Computed values

We ran PBEsol on O8Ti3W in C222, #21 (+3% biaxial strain in the (010) plane) and found that its largest spin moment on one atom is 0.191 μB and its mean in-plane stress, positive in tension is 8.660 GPa.
We ran r2SCAN+D3(BJ) on InI3 in P21/c (+1.5% biaxial strain in the (001) plane) and found that its energy relative to the unstrained cell is 0.603 meV/atom and its mean in-plane stress, positive in tension is 0.154 GPa.
When Mg6O7Zn in R-3m, #166 (+1.6% uniaxial strain along [0001]) is calculated with PET-OMAD-S+D3(BJ) (machine-learned potential), the energy relative to the unstrained cell is 2.419 meV/atom and the uniaxial stress, positive in tension is 5.348 GPa.
We ran PBEsol on IrNiRu2Si8 in P2/m, #10 (+1% biaxial strain in the (001) plane, other dimensions held) and found that its density of states within about 0.4 eV of the Fermi level is 0.434 states/eV per atom, its energy relative to the unstrained cell is 3.139 meV/atom and its mean in-plane stress, positive in tension is 3.549 GPa.
When wurtzite CSi (started as wurtzite) is calculated with PBEsol, the volume is 10.5 Å³/atom. In experiments on it, the volume is 10.34 Å³/atom (diffraction).
When CdMnO2 in C2/m, #12 (-0.8% uniaxial strain along [100]) is calculated with PBE+U (remark: doubtful), the energy relative to the unstrained cell is 0.371 meV/atom and the uniaxial stress, positive in tension is -1.314 GPa.
We ran r2SCAN on MgPbSeTe in P3m1, #156 and found that its electron effective mass is 0.39 m_e.
We ran HSE06 on B2N3Sc in P6_3/mcm, #193 (on the lattice of AlB2N3) and found that its calculated smallest direct gap is 2.120 eV.
We ran PBEsol on AuCuGa4 in Pmn2_1, #31 (remark: doubtful: the average over energy may be far from the value at the Fermi level itself, and can even change the other way) and found that its density of states within about 0.4 eV of the Fermi level is 0.298 states/eV per atom.
We ran optB88-vdW on Al7As4Sb3 in R3m (+1% biaxial strain in the (0001) plane) and found that its calculated smallest direct gap is 0.452 eV.
When P in Cmce, #64 (+0.5% biaxial strain in the (010) plane) is calculated with LDA, the lowest optical phonon at the zone centre (negative if imaginary) is 76.36 cm⁻¹.
We ran PBE0 on ordered LaCl1.5Br1.5 in Pm, #6 (+1.8% shear strain between [010] and [001]) and found that its calculated smallest direct gap is 5.722 eV.
We ran MACE-MPA-0 (machine-learned potential) on Cr5Te8 in C2/m (+1% biaxial strain in the (001) plane) (remark: doubtful: it relaxed to a cell whose proportions differ from the given one's by over 8%) and found that its volume is 26.1 Å³/atom.
We ran PET-OMAD-S+D3(BJ) (machine-learned potential) on AlGa3InN8Y3 in Pm, #6 (+1% uniaxial strain along [001]) and found that its energy relative to the unstrained cell is 0.477 meV/atom and its uniaxial stress, positive in tension is 1.109 GPa.
We ran SevenNet-l3i5 (machine-learned potential) on O4SiTe in Cmmm, #65 and found that its lowest optical phonon at the zone centre (negative if imaginary) is 96.30 cm⁻¹.
We ran SevenNet-0 (machine-learned potential) on In2AlGaO6 in R3 (-2% biaxial strain in the (0001) plane) and found that its volume is 10.8 Å³/atom.